Simulation summary

Crystal  Symmetry  Case  Method  Remark  Result  measured
cuprite (Cu$_2$O)  -  under an applied pressure of 20 GPa  DFT (PBEsol)  doubtful  calculated E$_{gap}$ 0.7 eV  Cu2O (Pn-3m) at ambient pressure: band gap 2.1 eV (direct)
B3 BeSe  -  -1.2% [110] uniaxial strain  DFT (PBEsol)  -  mass per unit volume 4.361 g/cm^3; mean NN distance 2.211 Å; minimum first-shell distance around Se 2.211 Å; maximum first-shell bond length around selenium 2.220 Å; average transverse strain 0.255 %  unstrained BeSe (sphalerite, F-43m): density 4.315 g/cm³
rock-salt CsBr  Fm-3m  -  DFT (PBEsol)  -  mass per unit volume 3.787 g/cm^3; mean NN distance 3.600 Å; lattice parameter a 7.200 Å; mean Cs-site bond distance (CN = 6) 3.600 Å  a = 7.23 Å (β, rock-salt); CsBr (Pm-3m): density 4.44 g/cm³ (Tl-activated scintillator)
HfTiCN  P3m1  -  SevenNet-l3i5 (machine-learned potential)  -  formation energy from the elements -1.2 eV per atom  -
frankdicksonite (BaF$_2$)  -  -  PBEsol+D3(BJ)  doubtful  directional harmonic mean hole mass ⟨1/m$_h$*⟩⁻¹ 3.329 m₀  -
A15 V$_3$Sb  -  -  DFT (PBEsol)  without LO-TO splitting  ω$_{max}$(Γ) 279 1/cm  -
GaP  -  (001) plane strained biaxially by -1.5%  MACE-MPA-0 (machine-learned potential)  -  energy relative to the unstrained structure 3.565 meV per atom; avg. in-plane stress (+ = tension) -1.838 GPa  -
Cd4Te3S  Cm  -  DFT (PBEsol)  -  polycrystalline longitudinal elastic wave velocity v$_l$ 3.343 km/s; isotropic aggregate V$_S$ 1.576 km/s; Θ$_D$ (elastic) 166.9 K  -
GaBPSb  P3m1  -  PET-MAD-S 1.6 (machine-learned potential)  -  bulk modulus B$_0$ 88 GPa  -
MgHgS$_2$  No. 115  -  SevenNet-l3i5 (machine-learned potential)  without LO-TO splitting  ω$_{max}$(Γ) 318 1/cm  -
scheelite SrWO4  I41/a  -  DFT (PBEsol)  -  mass per unit volume 6.407 g/cm^3; mean NN distance 1.925 Å; lattice parameter a 5.419 Å; average distance from Sr to its 8 nearest neighbors 2.577 Å  density 6.372 g/cm³ (tetragonal, X-ray), a = 5.417, c = 11.951 Å (powder, diffraction)
B2 RhAl  Pm-3m  -  DFT (PBEsol)  -  average DOS within approximately ±0.4 eV of the Fermi level 0.321 states/eV per atom; shear modulus (VRH average) 107.5 GPa; E$_{VRH}$ 276.0 GPa; elastic stiffness constant C$_{11}$ 336.6 GPa; elastic stiffness constant C$_{12}$ 151.2 GPa; elastic stiffness constant C$_{44}$ 118.6 GPa  -
LiMg$_2$P$_2$  No. 139  -  rev-vdW-DF2  -  volume 20 Å³ per atom  -
PtS  P42/mmc  at 4 GPa  TPSS  -  calculated E$_{gap}$ 0.7 eV  PtS (P42/mmc) at ambient pressure: optical gap 0.8 eV (300 K, direct)
wurtzite ZnO  P63mc  -0.5% biaxial strain in the (0001) plane  HSE06@PBE  -  calculated lowest direct band-gap energy E$_{dir}$ 2.577 eV  unstrained ZnO (P63mc): band gap 3.35 eV (300 K)
WMo$_2$Pt  No. 123  -  DFT (PBEsol)  -  intrinsic resistivity at 300 K 13 μΩ·cm  -
GaAlN$_2$  No. 160  -  DFT (PBEsol)  without LO-TO splitting  ω$_{max}$(Γ) 707 1/cm  -
In$_2$AlSb$_2$As  No. 119  -  r2SCAN meta-GGA  -  formation energy from the elements -0.3 eV per atom  -
TlCu$_2$Se$_2$  No. 139  -  PET-OMAD-S (machine-learned potential)  -  formation energy from the elements -0.2 eV per atom  formation enthalpy -118.6 kJ/mol (298 K, EMF of cells with a Cu+ solid electrolyte)
antifluorite Li$_2$Te  No. 225  -  WC  -  volume 23 Å³ per atom  volume 22.93 Å³/atom (diffraction)
zinc-blende ZnSe  F-43m  +2% uniaxial strain along [001], other dimensions held  DFT-LDA  -  directional harmonic mean hole mass ⟨1/m$_h$*⟩⁻¹ 0.190 m₀  unstrained ZnSe (zincblende, F-43m): hole mass 0.6 m_e (300 K)
Sc$_2$InN$_3$  No. 164  -  DFT (PBEsol)  -  lattice parameter a 3.219 Å; length of lattice vector c 7.771 Å; mass per unit volume 5.877 g/cm^3; mean NN distance 2.246 Å  -
Na4H3I  Pm-3m  -  DFT (PBE)  -  isotropic aggregate V$_S$ 2.421 km/s; Θ$_D$ (elastic) 280.4 K  -
Lu  No. 194  -1% [0001] uniaxial strain  WC  -  calculated E$_{gap}$ 0.0 eV  unstrained Lu (P63/mmc): band gap 0 eV (a metal, no gap)
Mg$_2$AgAu  No. 123  -  DFT (PBEsol)  -  volume 17 Å³ per atom  -
ScInN$_2$  No. 160  (0001) plane strained biaxially by +1.6%  MACE-MPA-0+D3(BJ) (machine-learned potential)  -  energy relative to the unstrained structure 5.610 meV per atom; avg. in-plane stress (+ = tension) 3.674 GPa  -
LaZn$_5$  No. 191  -  DFT (PBE)  -  volume 18 Å³ per atom  volume 18.36 Å³/atom (296 K, diffraction)
GaAlP2  P3m1  -  DFT (PBEsol)  -  volume 20 Å³ per atom  -
MoW$_2$  No. 164  using the TiW$_2$ cell parameters  DFT (PBEsol)  -  (ρλ)_ab 7.425 10⁻¹⁶ Ω m²; product of resistivity and electron mean free path along the c direction 7.285 10⁻¹⁶ Ω m²  -
WGeSi  No. 107  -  rSCAN  -  volume 14 Å³ per atom  -
MgGeO$_3$  No. 167  -  DFT (PBEsol)  -  m$_e$* 0.31 m₀  -
cristobalite-type BPO4  I-4  -  DFT (PBEsol)  -  volume 11 Å³ per atom  volume 10.38 Å³/atom (diffraction)